First-principles data

| Crystal | Symmetry | Method | Bulk modulus B [GPa] | observed |
|---|---|---|---|---|
| NaAgN2O6 | R-3 | PBEsol+D3(BJ) | 41 | - |
| NbCuRhAl | #99 | PET-MAD-S 1.6 (machine-learned potential) | 167 | - |
| ordered Sc$_{0.5}$In$_{0.5}$N | #141 | PET-MAD-S 1.6 (machine-learned potential) | 194 | - |
| HfNb$_2$O$_7$ | #205 | PET-OMAD-S+D3(BJ) (machine-learned potential) | 46 | - |
| Hf$_2$Ta$_2$CN$_2$ | #44 | DFT-PBEsol | 266 | - |
| Co$_9$NiIr$_2$ | #189 | MACE-MPA-0 (machine-learned potential) | 227 | - |
| ordered Sr$_{0.75}$Ca$_{0.25}$O | #215 | rigid-ion Morse (force field) | 54 | - |
| CdRu$_2$Al$_3$ | #123 | DFT-PBEsol | 134 | - |
| PtPdNi$_2$Si$_2$ | #99 | DFT-PBEsol | 222 | - |
| NaIBr$_6$ | #148 | DFT-HSE06 | 9 | - |
| NbHfS$_4$ | #187 | DFT (LDA) | 59 | - |
| CoCuCrS$_4$ | #16 | rVV10 | 32 | - |
| Y$_2$Co$_2$SiGe | #74 | PET-OMat-S (machine-learned potential) | 87 | - |
| Ag$_2$InGaSe$_4$ | #121 | PET-OMat-S (machine-learned potential) | 48 | - |
| MgAl2GeN4 | I-42m | SevenNet-0 (machine-learned potential) | 170 | - |
| ordered NbAs$_{0.75}$P$_{0.25}$ | #5 | DFT-r2SCAN | 178 | - |
| V$_8$NiPd | #65 | PET-OMat-S (machine-learned potential) | 178 | - |
| KLi$_2$As | #166 | DFT-PBEsol | 21 | - |
| Al$_6$P$_3$AsSb$_2$ | #156 | DFT-PBEsol | 70 | - |
| Nb4ZnAlC2 | P-6m2 | SevenNet-0 (machine-learned potential) | 145 | - |
| Cd3ZnSTe3 | Amm2 | DFT-PBEsol | 45 | - |
| AuBGeO$_4$ | #82 | DFT-PBEsol | 135 | - |
| RhCd$_2$ | #123 | MACE-MPA-0 (machine-learned potential) | 70 | - |
| chalcopyrite CuInS$_2$ | #122 | DFT-PBEsol | 76 | bulk modulus = 75 GPa |
| RbBeSb | #187 | DFT-PBEsol | 33 | - |
| PtAuIn | #74 | DFT-HSE06 | 119 | - |
| Cs$_2$CaMgSb$_2$ | #115 | DFT-PBEsol | 19 | - |
| K$_2$NaAuO | #123 | DFT-PBEsol | 25 | - |
| Rh$_6$ZnAgGa$_4$ | #139 | PET-OMat-S (machine-learned potential) | 170 | - |
| MgGePAs | #160 | PET-OMat-S (machine-learned potential) | 48 | - |
| Ga$_3$BNSb$_3$ | #38 | DFT-PBEsol | 73 | - |
| MgRhNiIn | F-43m | DFT-HSE06 | 136 | - |